DFT results

Within PBEsol, NbMo2 [Fmmm] is found to have a mass density of 9.876 g/cc, an average distance from each atom to its closest neighbor of 2.703 angstrom, a unit-cell edge length a of 3.168 angstrom, a lattice constant b of 4.511 angstrom, a lattice parameter c of 13.40 angstrom and a mean distance between the niobium site and the 8 closest atoms of 2.763 angstrom. ScAlGa2O6 [R3] was studied in LDA (VWN), where its directionally averaged hole effective mass (harmonic mean) equals 2.086 m₀. Within r2SCAN+rVV10, hexagonal TaB2 [P63/mmc, No. 194] is found to have a Voigt–Reuss–Hill shear modulus of 248.9 GPa, a Hill-averaged Young's modulus of 584.1 GPa, an elastic modulus C11 of 594.8 GPa, an elastic modulus C12 of 128.2 GPa, an elastic modulus C13 of 144.2 GPa and an elastic modulus C33 of 666.1 GPa. In the lab, TaB2 (P6/mmm) shows a shear modulus of 228 GPa (powder) and a Young's modulus of 550 GPa. Within PET-OMat-S (machine-learned potential), rock-salt HfC [Fm-3m] (-0.8% biaxial strain in the (001) plane) (remark: without LO-TO splitting) is found to have a maximum zone-center phonon frequency (no LO-TO splitting) of 394 cm^-1. Within HSE06@PBE, calcite-type InBO3 (-4.5% (10-10) biaxial strain, out-of-plane dimension fixed) is found to have a computed direct gap Eg,dir of 6.024 eV. Fe4Ni [I4/mmm] was studied in r2SCAN, where its N(E) within ~0.2 eV of EF equals 0.710 states/eV per atom, its near-EF spin polarization equals -62.58 % and its maximum spin magnetic moment on a single atom equals 2.809 Bohr magnetons. Within GW (G0W0 from PBE), hexagonal ordered Sn0.5Si0.5C [P-6m2, No. 187] is found to have a computed direct gap Eg,dir of 1.102 eV. Within r2SCAN, In3Ga2AlAs6 [P3m1] is found to have a me* of 0.04 m₀. trigonal ordered Ga0.5Al0.5N [P3m1, No. 156] was studied in PBEsol, where its unit-cell edge length a equals 3.148 angstrom, its lattice parameter c equals 5.100 angstrom, its mass density equals 4.731 g/cc, its average distance from each atom to its closest neighbor equals 1.910 angstrom, its shortest Ga–neighbor distance in the first coordination shell equals 1.935 angstrom and its d_max from Ga to its first coordination shell equals 1.962 angstrom. CoAg [P63/mmc] was studied in MACE-MPA-0 (machine-learned potential), where its enthalpy of formation equals 0.45 eV atom⁻¹. Within PBEsol, rhombohedral ordered In0.25Ga0.75P [R3m, No. 160] (under biaxial strain of +0.8% in the (11-20) plane) is found to have a me* of 0.10 m₀. MoSeS [C2/m] was studied in GFN1-xTB (tight binding) (remark: doubtful: it relaxed to a cell whose proportions differ from the given one's by over 8%), where its directionally averaged hole effective mass (harmonic mean) equals 1.340 m₀. Within PBEsol, Nb3V3S8 [Pm] (-1.2% biaxial strain in the (100) plane) is found to have a d_max from S to its first coordination shell of 2.597 angstrom and an ε⊥ (normal to the (100) plane) of 1.028 %. Within PBEsol, cubic NbVC2 [Fd-3m, No. 227] (remark: doubtful: it includes the strain energy of another functional's geometry) is found to have an enthalpy of formation of -0.54 eV atom⁻¹. Within r2SCAN, wurtzite HgTe (pressurized to 0.5 GPa) is found to have a mass density of 7.741 g/cc, an average distance from each atom to its closest neighbor of 2.837 angstrom and a smallest separation between any mercury atom and another atom of 2.837 angstrom. As measured, HgTe (F-43m) at ambient pressure has a density of 8.17 g/cm³. HfAg3 [P63/mmc] was studied in PBEsol, where its enthalpy of formation equals 0.13 eV atom⁻¹. tetragonal ZrNbSi2O8 [I-4m2, No. 119] (under biaxial strain of +1.5% in the (110) plane) was studied in PBEsol, where its N(E) within ~0.4 eV of EF equals 0.254 states/eV per atom, its elastic strain energy equals 4.313 meV atom⁻¹ and its average in-plane normal stress (+ tensile, − compressive) equals 4.462 GPa. Within PBE, orthorhombic ordered GaTe0.5S0.5 [Ima2, No. 46] (under biaxial strain of -0.75% in the (001) plane) is found to have an elastic strain energy of 0.413 meV atom⁻¹ and an average in-plane normal stress (+ tensile, − compressive) of -0.317 GPa. Within PBE, an ultrathin sheet of MnPS3 (remark: not the ground state) is found to have a maximum spin magnetic moment on a single atom of 4.079 Bohr magnetons. monoclinic ordered Ga0.75Al0.25As [Cm, No. 8] (+1.5% [001] uniaxial strain) was studied in GFN1-xTB (tight binding), where its volume equals 23.5 Å^3/atom. Within PBEsol, Co2PtNi [P4/mmm] is found to have an enthalpy of formation of -0.06 eV atom⁻¹. monoclinic AlB3N3P [Cm, No. 8] was studied in PBE+D3(BJ), where its unit-cell edge length a equals 13.54 angstrom, its lattice constant b equals 2.789 angstrom, its lattice parameter c equals 4.999 angstrom, its mass density equals 2.496 g/cc, its average distance from each atom to its closest neighbor equals 1.548 angstrom and its ∠(a, c) of the conventional cell equals 111.1 °. hexagonal CrTa2N3 [P-6m2, No. 187] (pressurized to 4 GPa) was studied in LDA (remark: doubtful), where its volume equals 9.5 Å^3/atom. rhombohedral ordered In0.4Ga0.6N [R3m, No. 160] was studied in SevenNet-l3i5 (machine-learned potential), where its lowest optical phonon frequency at Γ (imaginary shown as negative) equals 60.15 cm^-1. Within PBEsol, orthorhombic NiPtGeSi [Pmn21, No. 31] is found to have a volume of 14.1 Å^3/atom. Within rev-vdW-DF2, W3MoSe8 [P-6m2] (-0.75% uniaxial strain along [1-100]) is found to have a computed direct gap Eg,dir of 1.276 eV. hexagonal YTe [P63/mmc, No. 194] was studied in PET-MAD-S 1.6 (machine-learned potential), where its volume equals 29.8 Å^3/atom. Experimentally, YTe (Fm-3m) has a volume of 28.57 Å³/atom (diffraction). cubic C [Fd-3m, No. 227] (under biaxial strain of -2% in the (001) plane) was studied in PBEsol, where its elastic strain energy equals 17.40 meV atom⁻¹ and its average in-plane normal stress (+ tensile, − compressive) equals -25.25 GPa. monoclinic Ta2ZrMgO8 [Cm, No. 8] (lattice fixed to that of CdZrTa2O8) was studied in HSE06@PBE, where its computed band gap Eg equals 5.37 eV. Nb [Im-3m] (at 8 GPa) was studied in PW91, where its computed band gap Eg equals 0.00 eV. Measurements on Nb (Im-3m) at ambient pressure find a band gap of 0 eV (a metal, no gap). Within GW (G0W0 from PBE), alpha-quartz SiO2 (under biaxial strain of +2% in the (0001) plane) is found to have a computed band gap Eg of 8.73 eV. As measured, unstrained SiO2 (quartz, P3121) has a band gap of 9.0 eV (approximate). hcp Cu was studied in r2SCAN, where its volume equals 11.6 Å^3/atom. In the lab, Cu (Fm-3m) shows a volume of 11.81 Å³/atom (diffraction).